First-principles data

Mg3N2 (P63/mmc) was studied in LDA, where its bulk modulus equals 116 GPa. SrB6 (Pm-3m) was studied in PET-OMat-S (machine-learned potential), where its bulk modulus equals 149 GPa. Ga3AlBAs5 (R3m) (on the lattice of Ga3AlBP5) was studied in r²SCAN, where its bulk modulus equals 130 GPa. Within PBEsol, Cu3NbSe4 (I-42m) is found to have a bulk modulus of 76 GPa. Within PET-OMat-S (machine-learned potential), SrCo2Ga5 (Immm) is found to have a bulk modulus of 66 GPa. YAu3B2 (P6/mmm) was studied in r²SCAN, where its bulk modulus equals 157 GPa. Within Stillinger-Weber (force field), Zn3Hg2Se5 (R3m) is found to have a bulk modulus of 61 GPa. Within rigid-ion Morse (force field), BaZnGe2O6 (R-3) (fixed SrZnGe2O6 cell) is found to have a bulk modulus of 123 GPa. CuAg4 (Immm) was studied in SevenNet-l3i5 (machine-learned potential), where its bulk modulus equals 98 GPa. Within SevenNet-0 (machine-learned potential), TbCuC2 (Amm2) is found to have a bulk modulus of 120 GPa. Sc2PSe (Pmmn) (fixed Sc2AsSe cell) was studied in HSE06, where its bulk modulus equals 78 GPa. BiGaSeO6 (P312) was studied in HSE06, where its bulk modulus equals 159 GPa. Within PET-OMat-S (machine-learned potential), Y2NbCu6 (P6/mmm) is found to have a bulk modulus of 91 GPa. Experimentally, U3Si (I4/mcm) has a bulk modulus of 101.8 GPa. U3Si (I4/mmm) (Fmmm input geometry) was studied in PBEsol, where its bulk modulus equals 162 GPa. LiHfIrSn (F-43m) was studied in LDA, where its bulk modulus equals 168 GPa. Mg2SiSe4 (Fd-3m) was studied in optPBE-vdW, where its bulk modulus equals 59 GPa.